{"compound": "anatase TiO2", "method": "PBEsol", "lattice parameter along the a axis [Å]": 3.770, "unit-cell edge length c [Å]": 9.553, "ρ [g/cm³]": 3.908, "mean nearest-neighbour (NN) spacing [Å]": 1.928, "shortest interatomic distance [Å]": 1.928, "measured": "a = 3.782, c = 9.502 Å (anatase, single crystal, diffraction), density 3.893 g/cm³ (anatase, 298 K, X-ray diffraction)"}
{"compound": "trigonal WMoSe2Te2", "space_group": "P3m1, trigonal", "system": "neutral point defect V_Mo, 24 atoms per supercell, pure elements as reference", "method": "PET-OMat-S+D3(BJ) (machine-learned potential)", "E_f [eV]": 3.58}
{"compound": "wurtzite MgS", "space_group": "P63mc", "system": "(10-10) surface, 10.5 Å film", "method": "LDA", "ionization potential [eV]": 6.58}
{"compound": "trigonal Nb3VC2", "space_group": "P3m1, trigonal", "system": "(11-20) slab, 6.2 Å thick layer", "method": "r2SCAN", "E_surf [J/m^2]": 3.21}
{"compound": "ilmenite-type ZnSnO3", "space_group": "R-3, rhombohedral", "system": "point defect Sb_Sn, 1 in every 8 substituted", "method": "PBE", "remark": "doubtful", "energy of substitution [eV]": 1.14}
{"compound": "BaPtSi3", "space_group": "I4mm", "system": "(100) surface, 6.6 Å film", "method": "r2SCAN", "remark": "doubtful", "DOS within ~0.2 eV of EF [states/eV per atom]": 0.458}
{"compound": "monoclinic HgPBr", "space_group": "Cm, monoclinic", "system": "2D sheet, thickness of 5 layers", "method": "LDA", "remark": "doubtful", "work function φ [eV]": 3.66}
{"compound": "tetragonal HfZrO4", "space_group": "P-4m2, tetragonal", "system": "neutral point defect V_O (next to 2 Zr), 24-atom supercell", "method": "PBE", "theoretical maximum gap around the Fermi energy [eV]": 2.759, "theoretical energy separation between the highest filled and lowest empty states [eV]": 1.141}
{"compound": "MgZnSn2O6", "space_group": "R3", "method": "MACE-MPA-0 (machine-learned potential)", "K0 [GPa]": 147}
{"compound": "NbWSe3Te", "space_group": "P3m1", "system": "Bi substituting for W, 1 in 4", "method": "r²SCAN+SOC", "remark": "doubtful: the average over energy may be far from the value at the Fermi level itself, and can even change the other way", "DOS within ~0.4 eV of EF [states/eV per atom]": 0.495}
{"compound": "TaMo3S4Se4", "space_group": "P3m1", "system": "As substituting for Se (site 2 of 4), 25% As", "method": "PBE", "remark": "doubtful: the average over energy may be far from the value at the Fermi level itself, and can even change the other way", "DOS within ~0.4 eV of EF [states/eV per atom]": 0.401}
{"compound": "Pt3PdGe2Si2", "space_group": "Pm", "system": "Ga substituting for Si (8-fold site), 1 in 8", "method": "SevenNet-l3i5 (machine-learned potential)", "energy of substitution [eV]": -0.04}
{"compound": "monoclinic NiP2", "system": "(001) slab, 14.5 Å thick layer", "method": "SevenNet-l3i5 (machine-learned potential)", "E_surf [J/m^2]": 1.00}
{"compound": "trigonal ScFeGe", "space_group": "P31m, trigonal", "system": "point defect Mo_Fe, 1 in every 9 substituted", "method": "PET-OMat-S (machine-learned potential)", "energy of substitution [eV]": 0.77}
{"compound": "trigonal InGa3Se3S", "space_group": "P3m1, trigonal", "method": "SevenNet-0+D3(BJ) (machine-learned potential)", "arithmetic mean of the Voigt and Reuss shear moduli [GPa]": 14.31, "isotropic Young's modulus in the Voigt–Reuss–Hill (VRH) scheme [GPa]": 37.05, "second-order elastic constant C11 [GPa]": 74.38, "second-order elastic constant C12 [GPa]": 28.87, "second-order elastic constant C13 [GPa]": 10.81, "second-order elastic constant C33 [GPa]": 40.40}
{"compound": "monoclinic Zr3Ge3N8", "space_group": "C2, monoclinic", "method": "PBE", "mean interatomic distance between germanium and its 4 nearest neighbouring atoms [Å]": 1.902}
{"compound": "cubic Ta2MoCo", "space_group": "Fm-3m, cubic", "method": "PBE", "remark": "without LO-TO splitting", "highest Γ-point phonon frequency [1/cm]": 233}
{"compound": "orthorhombic NbV2SnO8", "space_group": "Immm, orthorhombic", "method": "r2SCAN", "ρ [g/cm³]": 5.561, "mean nearest-neighbour (NN) spacing [Å]": 1.970, "lattice parameter along the a axis [Å]": 6.193, "cell parameter along the b axis [Å]": 6.498, "unit-cell edge length c [Å]": 6.552, "mean interatomic distance between tin and its 6 nearest neighbouring atoms [Å]": 2.063}
{"compound": "rhombohedral In2PAs", "space_group": "R-3m, rhombohedral", "method": "PBE", "lattice parameter along the a axis [Å]": 3.965, "unit-cell edge length c [Å]": 19.84}
{"compound": "trigonal BeZn2S3", "space_group": "P3m1, trigonal", "system": "neutral point defect Be_i, 24-atom supercell", "method": "HSE06@PBE", "theoretical maximum gap around the Fermi energy [eV]": 1.956, "theoretical energy separation between the highest filled and lowest empty states [eV]": 1.956}
{"compound": "orthorhombic PtPdGe2", "space_group": "Pmn21, orthorhombic", "system": "(010) slab, 11.4 Å thick layer", "method": "PBEsol", "E_surf [J/m^2]": 1.54}
{"compound": "α-GeS", "system": "2D sheet, thickness of 2 layers", "method": "PBE", "ionization potential [eV]": 4.74, "measured": "GeS (orthorhombic (GeS-type, Pnma)): ionisation energy 5.7 eV (photoemission)"}
{"compound": "CdHgSTe", "space_group": "P3m1", "method": "LDA", "remark": "doubtful", "second-order elastic constant C44 [GPa]": 11.81, "Poisson's ratio (Voigt–Reuss–Hill average)": 0.384, "aggregate compressional wave velocity VP [km s⁻¹]": 3.229, "polycrystalline transverse sound velocity [km s⁻¹]": 1.403, "Debye temperature ΘD from the average sound velocity [K]": 154.6}
{"compound": "trigonal Pt3AuBi2Sn2", "space_group": "P3m1, trigonal", "method": "PET-MAD-S 1.6 (machine-learned potential)", "K0 [GPa]": 96}